tungstia (P2$_1$/c, no. 14) by r²SCAN+U → electronic dielectric constant 5.27, min. optical phonon freq. 57 cm^-1, highest Γ-point phonon frequency including LO–TO splitting 1072 cm^-1, largest principal refractive index 2.41, max. principal BEC of W 9.87 e; vs observed: WO3 (phase not stated): electronic permittivity = 5 (298 K, evaporated film)
A-lanthanum sesquioxide by r²SCAN → mass density 6.58 g cm⁻³, decomposition energy (negative if stable) -446 meV atom⁻¹, E$_{coh}$ 6.96 eV atom⁻¹; vs observed: density = 6.51 g/cm³ (theoretical full density), cohesive energy = 7.04 eV per atom
wurtzite-derived magnesium germanium nitride by DD-r²SCANH with spin-orbit coupling → theoretical band gap 4.91 eV; vs observed: MgGeN2 (Pna21): band gap = 4.28 eV (film, optical transmittance)
RuSbTe (P2$_1$/c, no. 14), temperature: 300 by Boltzmann equation in PET-MAD, on a structure that the potential relaxed and DFT didn't → κ$_C$/(κ$_P$ + κ$_C$) at 300 K (phonon BTE, ML potential) 0.49 %, 4-phonon scattering normalised by total scattering for heat-transporting modes at 300 K (phonon Boltzmann equation, MLFF) 3.2 %, phonon MFP at 50% of cumulative κ$_L$ at 300 K from the Boltzmann transport equation with an MLIP 100.6 nm, κ$_L$ along a at 300 K (MLIP, BTE) 18.61 W/mK, bb component of the lattice thermal conductivity tensor at 300 K (BTE with MLIP force constants) 18.73 W/mK, c-axis κ$_{lat}$ at 300 K from Boltzmann transport with a machine-learned force field 18.63 W/mK
BiCd$_2$I$_4$Sb (P2/m, no. 10), temperature: 300 by r²SCAN+rVV10 → c-axis lattice thermal conductivity at 300 K from the Boltzmann transport equation with r2SCAN 0.28 W/mK
ScTc$_2$ (P6$_3$/mmc, no. 194) by r²SCAN → mass density 7.93 g cm⁻³, decomposition energy (negative if stable) 10 meV atom⁻¹, E$_{coh}$ 5.82 eV atom⁻¹, Fermi-level density of states 0.91 per eV per atom
GeIn$_2$N$_4$Zn (I$\bar{4}$2m, no. 121) by r²SCAN → mass density 6.57 g cm⁻³, decomposition energy (negative if stable) 47 meV atom⁻¹, E$_{coh}$ 3.83 eV atom⁻¹
Ag$_3$Al$_{10}$Na$_4$Si$_4$ (I4/mmm, no. 139) by r²SCAN → theoretical band gap 0.00 eV
GeAs (R3m) by r²SCAN → cell volume per atom 25.3 Å^3/atom
Al$_2$MgO$_{10}$Ti$_3$ (Amm2, no. 38) by r²SCAN → formation enthalpy -3.27 eV atom⁻¹
Al$_3$GaTa$_6$ (Amm2, no. 38) by r²SCAN → magnetic moment per atom 0.00 μB/atom
RbAu (Pm-3m) by r²SCAN → theoretical direct gap E$_g$^dir 1.97 eV
Ag2PdWS4 (P-42m) by HSE06 → magnetic moment per atom 0.00 μB/atom
CdIn$_3$P$_5$Sn(601) slab (C222$_1$, no. 20) by r²SCAN+rVV10 → surface energy per unit area 0.88 J m⁻²
LiSrVO4 (I-4) by DD-RSH-CAM with spin-orbit coupling → theoretical band gap 7.52 eV
F$_2$OSb (C2/c, no. 15) by r²SCAN+rVV10 → mass density 4.50 g cm⁻³, decomposition energy (negative if stable) 260 meV atom⁻¹, E$_{coh}$ 3.76 eV atom⁻¹, Fermi-level density of states 0.11 per eV per atom